Calculated properties

Au2Ga2ScZn2 in R-3m by r2SCAN meta-GGA => states at the Fermi level 0.28 per eV per atom
Ni7Ir2Cu2 in P-1 by r2SCAN meta-GGA => sizes of spin moments (with spin-orbit coupling, Ni) 0.78 μB, sizes of spin moments (with spin-orbit coupling, Ir) 0.56 μB, net spin moment (with spin-orbit coupling) 6.28 μB per formula unit
SrPt2Zn2 in I4/mmm by r2SCAN meta-GGA => unscreened plasma energy of free electrons 4.25 eV, least unscreened plasma energy over polarisations 2.27 eV, lowest plasmon 11.30 eV, plasmonic quality −ε1/ε2 at 633 nm 0.39, sunlight absorbed by an opaque piece 37 %, daylight through a 10 nm film 26 %
La2MgPt2 in P4/mbm by r2SCAN meta-GGA => bulk modulus 79 GPa
Ba2CaN4Os in Pmmn by r2SCAN meta-GGA => energy above hull 49 meV/atom, cohesive energy 4.87 eV/atom, density 6.12 g/cm³, formation energy with spin-orbit coupling -0.697 eV/atom
Ga4Zn in P-42_1c by r2SCAN meta-GGA => electrons per atom (filled shells, Zn 3d) 9.9, band centre from the Fermi level (filled shells, Zn 3d) -7.74 eV, electrons per atom (filled shells, Ga 4s) 1.3, band centre from the Fermi level (filled shells, Ga 4s) -5.64 eV, electrons per atom (filled shells, Ga 4p) 2.0, band centre from the Fermi level (filled shells, Ga 4p) -4.03 eV
Cl6Cs3U in P2_1/c by r2SCAN+U => electron density of states mass 0.39 m_e, effective density of conduction states at 300 K 6.1e+18 per cm³, distance to the next conduction band of its spin 0.12 eV, distance to the conduction bottom of the other spin 0.06 eV, hole density of states mass 35 m_e, effective density of valence states at 300 K 5.3e+21 per cm³
NaS4SbTl2 in Pmn2_1 by r2SCAN+rVV10 => computed least direct gap with spin-orbit coupling 1.60 eV
CrCo14Ni in P4/mmm by r2SCAN meta-GGA => states at the Fermi level per eV per atom of its element (Cr 3d) 0.64, states at the Fermi level per eV per atom of its element (Co 3d) 0.61, states at the Fermi level per eV per atom of its element (Ni 3d) 0.60
Ir3Ni in R-3m by r2SCAN meta-GGA => resistivity times mean free path along worst axis 6.02 ×10⁻¹⁶ Ω m², spin polarisation of current 1 %
AgCrF4 in Cmmm by r2SCAN + spin-orbit coupling => magnetic anisotropy constant 0.10 MJ/m³, magnetic anisotropy energy 0.054 meV per magnetic atom, magnetic anisotropy field 0.62 T, magnetic hardness parameter 0.87, bound on the energy product 34 kJ/m³, spin magnetisation 0.41 T
BaMnGa3 in Pm-3m by r2SCAN meta-GGA => permittivity at 633 nm (ε1) 6.8, permittivity at 633 nm (ε2) 17
AgMgPt2O6 in Cmmm by r2SCAN meta-GGA => shear modulus 40.1 GPa, Young's modulus 112 GPa, Poisson ratio 0.40, density 8.92 g/cm³, hydrostatic bulk modulus 185 GPa, universal anisotropy index 22
Ag6BaGa2 in P4/mmm by r2SCAN meta-GGA => width of hyperbolic range 0.00 eV, mean interband ε2 from 800 to 2500 nm 40
Bi2S5Tl4 in Pnma by HSE06 hybrid DFT => computed band gap 1.35 eV
Pt2Mo-type Ni2V by r2SCAN meta-GGA => elastic constant (C11) 368 GPa, elastic constant (C12) 218 GPa, elastic constant (C13) 98.5 GPa, elastic constant (C22) 310 GPa, elastic constant (C23) 199 GPa, elastic constant (C33) 414 GPa
Co2MnNa3O6 in C2/m by r2SCAN+U shifted to the HSE06 gap => onset of direct absorption at 1 per μm 2.91 eV, computed onset above band gap 0.11 eV, onset of direct absorption at 10 per μm 4.36 eV, direct absorption at 589 nm 0.00 per μm, efficiency of an ideal solar cell 0.5 μm thick by direct absorption 4.3 %
C10H11NO8Zn in P2_1 by r2SCAN+rVV10 => mean Bader basin volume (N) 10.6 Å³, mean Bader basin volume (H) 3.7 Å³, mean Bader basin volume (Zn) 9.0 Å³, mean Bader basin volume (C) 8.0 Å³, mean Bader basin volume (O) 15.5 Å³
O7PSr2V in Cm by r2SCAN + spin-orbit coupling => valence spin splitting 0.00 meV, conduction spin splitting 0.00 meV
CSiTi2 MAX phase by r2SCAN meta-GGA => shear modulus 128 GPa, Young's modulus 309 GPa, Poisson ratio 0.21, density 4.39 g/cm³, hydrostatic bulk modulus 174 GPa, universal anisotropy index 0.08
SrHf3N4 in P63/mmc by r2SCAN meta-GGA => field gradient Vzz (Sr) -15.6 ×10²¹ V/m², field gradient's asymmetry (Sr) 0.00, quadrupole coupling size (Sr) 115 MHz, highest NQR line (Sr) 19.2 MHz
Cs2PaPu2Se6 in C2/m by r2SCAN+rVV10 shifted to the HSE06 gap => refractive index at 589 nm (nearly perpendicular to the ab plane) 2.07, refractive index at 589 nm (along b) 2.34, refractive index at 589 nm (at 3° from a) 2.61
cadmium orthoborate in P-1 by r2SCAN meta-GGA => distance to the next valence band 0.11 eV
Ca2Ge2Mn2N in C2/m by r2SCAN meta-GGA (remark: metallic, and in good metals electrons carry most of the heat) => bulk over shear modulus 1.35, longitudinal sound speed 5.52 km/s, transverse sound speed 3.37 km/s, mean sound speed 3.72 km/s, Debye temperature 425 K, minimum lattice thermal conductivity 1.0 W/(m K)
La6CuSb2 in P-62m by r2SCAN+rVV10 => elastic constant (C11) 70.1 GPa, elastic constant (C12) 26.9 GPa, elastic constant (C13) 37.0 GPa, elastic constant (C33) 76.5 GPa, elastic constant (C44) 30.9 GPa
Ga2MgPd4Y in R-3m by r2SCAN meta-GGA => states at the Fermi level per eV per atom of its element (Y 4d) 0.59, states at the Fermi level per eV per atom of its element (Pd 4d) 0.21, states at the Fermi level per eV per atom of its element (Ga 4s) 0.067, states at the Fermi level per eV per atom of its element (Ga 4p) 0.47
CsKNpO4 in I4mm by r2SCAN meta-GGA => sizes of spin moments (with spin-orbit coupling, Np) 0.88 μB
AuMoPd2 in R-3m by r2SCAN meta-GGA => mean Bader charge (Mo) 0.58 e, mean Bader charge (Pd) -0.23 e, mean Bader charge (Au) -0.11 e
BaO8V3 in P2_1/m by r2SCAN+U => electron mass (at 6° from a) 5.9 m_e, electron mass (along b) 10 m_e, electron mass (at 6° from the normal to the ab plane) 38 m_e
InNi6Te2 in I4mm by r2SCAN meta-GGA => log moment slope with log volume 7.38, hydrostatic bulk modulus 119 GPa
RbI3 in Pnma by r2SCAN+rVV10 shifted to the HSE06 gap => refractive index at 589 nm (along a) 3.21, refractive index at 589 nm (along b) 1.85, refractive index at 589 nm (along c) 2.81
As2Mn2Sr in I4/mmm by r2SCAN meta-GGA => bulk over shear modulus 2.31, longitudinal sound speed 3.91 km/s, transverse sound speed 2.05 km/s, mean sound speed 2.29 km/s, Debye temperature 244 K, minimum lattice thermal conductivity 0.57 W/(m K) [expt.: As2Mn2Sr (trigonal CaAl2Si2-type, P-3m1): Debye temperature = 303 K (single crystal, calorimetric, heat capacity)]